crystal & symmetry & case & functional & remark & result & measured \\
\hline
hexagonal TiSi$_2$C$_3$ & P6$_3$mc & - & PBEsol & - & conduction-band effective mass 1.26 m₀ & - \\
monoclinic CaAgO$_2$ & C2/m & - & PBEsol & - & density 5.687 g/cm³; average nearest-neighbor distance 2.148 Å; lattice parameter a 6.785 Å; unit-cell parameter b 9.155 Å; c-axis lattice parameter 3.384 Å; ∠(a, c) of the conventional cell 91.22 degrees & - \\
trigonal CaAl$_2$Si$_2$O$_8$ & P$\bar{3}$ & - & MS2 & doubtful: it includes the strain energy of another functional's geometry & E$_f$ -3.16 eV/atom & CaAl2Si2O8 (P-1): formation enthalpy -4227.9 kJ/mol (298 K) \\
monoclinic Ir$_4$Tl$_4$AlB & C2/m & - & PBEsol & - & bulk modulus B 140 GPa & - \\
monoclinic Pb$_4$S$_3$Te & C2/m & - & HSE06 & - & theoretical minimum vertical band gap 1.006 eV & - \\
WPt2Cu & P4/mmm & - & HSE06 & - & N(E) within ~0.2 eV of E$_F$ 0.300 states/eV per atom; Fermi velocity averaged over the Fermi surface 8.184 10⁵ m/s & - \\
tetragonal AgIn$_3$As$_2$S$_2$ & P$\bar{4}$m2 & - & PBEsol & - & shear modulus (VRH average) 19.96 GPa; E$_{Hill}$ 53.79 GPa; elastic tensor component C$_{11}$ 96.01 GPa; elastic tensor component C$_{12}$ 34.01 GPa; elastic tensor component C$_{13}$ 49.51 GPa; elastic tensor component C$_{33}$ 71.68 GPa & - \\
trigonal Sc$_6$O & P$\bar{3}$1m & -1.5% [0001] uniaxial strain & PBEsol & without LO-TO splitting & top zone-centre optical mode 381 cm-1 & - \\
monoclinic Li$_3$YAs$_2$ & C2/m & - & r2SCAN & - & theoretical bandgap 0.48 eV & - \\
P2Te2SeS & P-1 & - & PBEsol & - & density 4.786 g/cm³; average nearest-neighbor distance 2.311 Å; lattice parameter a 6.940 Å; unit-cell parameter b 7.109 Å; c-axis lattice parameter 7.238 Å; average P-site bond length (first coordination sphere) 2.727 Å & - \\
tetragonal TiNbCu$_3$Al$_3$ & P4mm & - & HSE06 & - & theoretical bandgap 0.00 eV & - \\
monoclinic V$_3$GaO$_8$ & Cm & -2.4% [010] uniaxial strain & r²SCAN+D3(BJ) & - & maximum atom-resolved spin moment 0.750 μB; E$_{strain}$ 5.014 meV per atom; σ$_{uniaxial}$ (tensile > 0) -6.027 GPa & - \\
trigonal W$_2$CuCS$_2$ & P3m1 & - & HSE06 & - & N(E) within ~0.2 eV of E$_F$ 0.398 states/eV per atom & - \\
monoclinic Ca$_3$Cd$_2$Se$_4$Te & Cm & - & optB88-vdW & - & E$_f$ -1.43 eV/atom & - \\
rhombohedral Pb$_5$S$_2$Se$_3$ & R$\bar{3}$m & - & PET-OMAD-S (machine-learned potential) & - & min. optical phonon freq. at Γ (imag. as negative) 30.84 cm-1 & - \\
monoclinic Na$_2$CuAg$_3$Cl$_6$ & C2 & - & r2SCAN & - & conduction-band effective mass 0.37 m₀ & - \\
W3IrPt2 & P4/mmm & - & PBEsol & - & min. optical phonon freq. at Γ (imag. as negative) 74.98 cm-1; phonon-limited in-plane resistivity ρ$_{ab}$ at 300 K 18.31 μΩ cm; phonon-limited electrical resistivity ρ$_c$ at 300 K 51.18 μΩ cm; electron-phonon mass enhancement parameter λ 0.701; average distance an electron travels between collisions at 300 K 5.934 nm & - \\
triclinic TlTeH & P$\bar{1}$ & - & LDA & - & theoretical bandgap 0.00 eV & - \\
tetragonal ScZrRuAu & P4mm & - & PBEsol & - & basal-plane ρλ 11.14 10⁻¹⁶ Ω m²; bulk resistivity × MFP, c direction 8.478 10⁻¹⁶ Ω m²; Hill-averaged Poisson ratio 0.354; aggregate compressional wave velocity V$_P$ 4.526 km/s; transverse elastic wave velocity in the polycrystal 2.149 km/s; Debye temperature Θ$_D$ from the average sound velocity 275.6 K & - \\
B2 LiPd & - & - & PET-OMAD-S (machine-learned potential) & - & Hill-averaged Poisson ratio 0.316; aggregate compressional wave velocity V$_P$ 4.156 km/s; transverse elastic wave velocity in the polycrystal 2.155 km/s; Debye temperature Θ$_D$ from the average sound velocity 307.9 K & - \\
hexagonal YCu$_3$Al$_2$ & P6/mmm & - & BEEF-vdW & - & E$_f$ -0.34 eV/atom & - \\
monoclinic La$_4$N$_2$S$_3$ & C2/c & +1.5% [010] uniaxial strain & r2SCAN & without LO-TO splitting & top zone-centre optical mode 536 cm-1 & - \\
monoclinic SrAl$_2$O$_4$ & C2 & ε$_{biax}$ = +0.75% in the (010) plane & HSE06 & - & theoretical bandgap 5.83 eV & unstrained SrAl2O4 (P21): band gap 6.5 eV \\
orthorhombic CSe & Pnma & - & rVV10 & - & min. optical phonon freq. at Γ (imag. as negative) -60.13 cm-1 & - \\
rhombohedral Cd$_4$S$_2$SeTe & R3m & +0.75% [1$\bar{1}$00] uniaxial strain & Stillinger-Weber (force field) & - & E$_{strain}$ 0.363 meV per atom; σ$_{uniaxial}$ (tensile > 0) 0.560 GPa & - \\
InAl4P3As2 & I-4m2 & - & r2SCAN & - & density 3.448 g/cm³; average nearest-neighbor distance 2.424 Å; lattice parameter a 3.985 Å; c-axis lattice parameter 28.24 Å; average of the 4 shortest interatomic distances from the Al site 2.407 Å & - \\
trigonal BaPbSO$_6$ & P312 & - & HSE06 & without LO-TO splitting & top zone-centre optical mode 744 cm-1 & - \\
orthorhombic Be$_2$PN$_3$ & Cmc2$_1$ & +1.5% [001] uniaxial strain, lateral dimensions fixed & r²SCAN+D3(BJ)-ATM & - & total (electronic + ionic) dielectric constant 8.8 & - \\
rhombohedral Al$_5$N$_2$PAs$_2$ & R3m & - & PET-OMAD-S (machine-learned potential) & without LO-TO splitting & top zone-centre optical mode 694 cm-1 & - \\
tetragonal Ti$_2$Pt$_2$NiCuAl$_2$ & P$\bar{4}$m2 & at 2.5 GPa & PBEsol & - & min. optical phonon freq. at Γ (imag. as negative) 18.80 cm-1 & - \\
MgCdZn2S4 & R3m & - & MS1 & - & theoretical minimum vertical band gap 2.205 eV & - \\
monoclinic AlIn$_3$NP$_2$As & Pm & - & TPSS & doubtful: it includes the strain energy of another functional's geometry & E$_f$ -0.12 eV/atom & - \\